DFT results

[r2SCAN meta-GGA] orthorhombic Ag4 Cs1 I6 Rb1 (Amm2, no. 38), point defect Te_I (site 4 of 4), 16.7% Te: calculated widest gap near the Fermi level = 1.771 eV, calculated gap between filled and empty levels = 0.490 eV
[HSE06@PBE] Zn6S4SeTe (P3m1), neutral Se interstitial, 36-atom cell: calculated widest gap near the Fermi level = 1.719 eV, calculated gap between filled and empty levels = 1.719 eV
[DFT (PBE)] monoclinic LaTaO₄, neutral point defect V_O (site 4 of 4), 24-atom cell: calculated widest gap near the Fermi level = 2.874 eV, calculated gap between filled and empty levels = 0.584 eV
[r2SCANh] orthorhombic Ge2 N4 Sn1 (Imma, no. 74): calculated widest gap near the Fermi level = 1.867 eV, calculated gap between filled and empty levels = 1.867 eV
[optB88-vdW] orthorhombic O8 Si1 Zr3 (Cmmm, no. 65), point defect Nb_Zr (site 2 of 2), 1 in 6: calculated widest gap near the Fermi level = 1.504 eV, calculated gap between filled and empty levels = 0.401 eV
[PBE0] calcite-type InBO₃ (R3̄c, no. 167), neutral point defect V_O, 40-atom cell: calculated widest gap near the Fermi level = 4.152 eV, calculated gap between filled and empty levels = 4.152 eV [lab value: undoped InBO3 (calcite type, R-3c): band gap 5.3 eV (powder)]
[DFT (PBEsol)] trigonal Ga1 P1 (P3m1, no. 156), point defect Pb_Ga, 1 in 18: calculated widest gap near the Fermi level = 0.484 eV, calculated gap between filled and empty levels = 0.000 eV [lab value: undoped Ga1 P1 (F-43m): band gap 2.24 eV (300 K)]
[r2SCAN+D3(BJ)] trigonal ordered HfS₀.₅Se₁.₅ (P3m1, no. 156), point defect P_S, 1 in 4 (remark: doubtful): calculated widest gap near the Fermi level = 0.582 eV [lab value: undoped HfS0.5Se1.5 (alloy, P-3m1): band gap 1.35 eV (300 K, optical absorption edge)]